BaAsF (space group Cmcm), +2% biaxial strain in the (001) plane; HSEsol+SOC (remark: doubtful); average DOS within approximately ±0.2 eV of the Fermi level 0.163 states/eV per atom
Al4Sb3As (space group P21); HSE06 hybrid DFT; calculated Eg 0.42 eV
Al₂GaP₃ (space group #119), +2.4% uniaxial strain along [001], other dimensions held; DFT-LDA; calculated Eg^dir 1.775 eV
Mg₅Se₂Te₃ (space group #119), on the lattice of Mg5S2Te3; HSE06 hybrid DFT; calculated Eg^dir 3.349 eV
SnZnAg₂S₄ (space group #82); ωB97X; calculated Eg^dir 6.343 eV
LaKFr₂I₆ (space group #225); DFT (PBEsol); lowest zone-centre optic mode frequency (negative when imaginary) -25.06 cm⁻¹; relative permittivity εr (electronic contribution, averaged over directions) 3.340; n_avg (long-wavelength limit, mean over directions) 1.828; linear birefringence (e-ray index minus o-ray index) 0.000
YRb₂KI₆ (space group #148); PBEsol+D3(BJ)-ATM (remark: doubtful: it relaxed to a cell whose proportions differ from the given one's by over 8%); electron effective mass 1.38 m0
YCa₂Se₃ (space group #12); MACE-MPA-0 (machine-learned potential); mean atomic volume 25.4 Å³/atom
GaZn₂AgTe₄ (space group #121); optPBE-vdW; mean atomic volume 31.0 Å³/atom
CuAl2-type Fe₂B; HISS; average DOS within approximately ±0.2 eV of the Fermi level 0.228 states/eV per atom; spin polarization ratio near the Fermi energy 3.58 %; largest single-site spin moment (m_max) 2.907 μ_B [measured: ordered moment 1.9 μB (tetragonal CuAl2-type, for Fe)]
Zn₄Cd₂S₃Se₃ (space group #156); DFT (PBEsol) (remark: doubtful); relative permittivity εr (electronic contribution, averaged over directions) 7.069; n_avg (long-wavelength limit, mean over directions) 2.659
V₁₀ZrHf (space group #12), +1.6% biaxial strain in the (001) plane, other dimensions held; r2SCAN meta-GGA (remark: without LO-TO splitting); maximum zone-center phonon frequency (no LO-TO splitting) 262 cm⁻¹
KSeO₂F (space group #11), +0.8% uniaxial strain along [100]; optB86b-vdW; calculated Eg 3.77 eV
CaRhSi5 (space group P4/mmm), on the lattice of CaRhAl5; DFT (PBEsol); average DOS within approximately ±0.2 eV of the Fermi level 0.315 states/eV per atom
Ca4PAsO (space group I4mm); HSE06 hybrid DFT; calculated Eg 2.05 eV
KCsS₂ (space group #44); HSE06 hybrid DFT; calculated Eg^dir 2.990 eV